Simulation summary

PET-OMat-S (machine-learned potential) run on SrMg2N2 [P-3m1] finished: V/N = 15 Å³ per atom
DFT (r2SCAN) run on NbZr2TiN4 [P4/mmm, #123] finished: mean density of states in a window of roughly ±0.2 eV centred on EF = 0.412 states/eV per atom, isotropic shear modulus μ (Hill approximation) = 163.5 GPa, Hill-averaged Young's modulus = 411.0 GPa, C11 = 570.6 GPa, C12 = 141.2 GPa, C13 = 137.1 GPa
DFT-PBEsol run on GaBP2 [R3m, #160], under +1.8% shear between [0001] and [1-100] finished: compression modulus = 112 GPa
PET-OMAD-S (machine-learned potential) run on A15 Nb3In finished: enthalpy of formation = 0.0 eV/atom
PW91 run on BeTe (beryllium telluride) [F-43m, #216] finished: electron effective mass = 0.36 m_0
DFT-PBEsol run on WMo [P4/nmm, #129] finished: a = 3.142 angstrom, unit cell dimension c = 6.286 angstrom, ρ = 14.97 g/cm^3, average nearest-neighbor distance = 2.718 angstrom
DFT (r2SCAN) run on Ta2RuCu [I4/mmm, #139] finished: direction-averaged resistivity scaling figure of merit (ρ0λ) = 8.444 10⁻¹⁶ Ω m², basal-plane ρλ = 8.411 10⁻¹⁶ Ω m², ρλ product along [001] = 8.512 10⁻¹⁶ Ω m², isotropic Poisson ratio (VRH) = 0.383
DFT-PBEsol run on TiTaNb2 [Fm-3m, #225] finished: enthalpy of formation = 0.0 eV/atom
DFT (r2SCAN) run on D022 niobium trialuminide [I4/mmm, #139] finished: ρλ product along [001] = 66.49 10⁻¹⁶ Ω m²
DFT-PBEsol run on AuCu3-type Pt3Y finished: ρ = 16.70 g/cm^3, average nearest-neighbor distance = 2.872 angstrom, a = 4.062 angstrom, ⟨dNN⟩ (Y site, 12-fold coordination) = 2.872 angstrom [observed: a = 4.075 Å (ordered Cu3Au type)]
DFT (r2SCAN) run on rock-salt lanthanum monosulfide, pressurized to 1 GPa finished: calculated band gap = 0.0 eV [observed: LaS (Fm-3m) at ambient pressure: band gap 0 eV (a metal, no gap)]
MACE-MPA-0 (machine-learned potential) run on CsAu (cesium auride) [Pm-3m, #221], -2.4% strain applied along the [001] axis finished: V/N = 42 Å³ per atom [observed: unstrained CsAu (Pm-3m): volume 38.71 Å³/atom (diffraction)]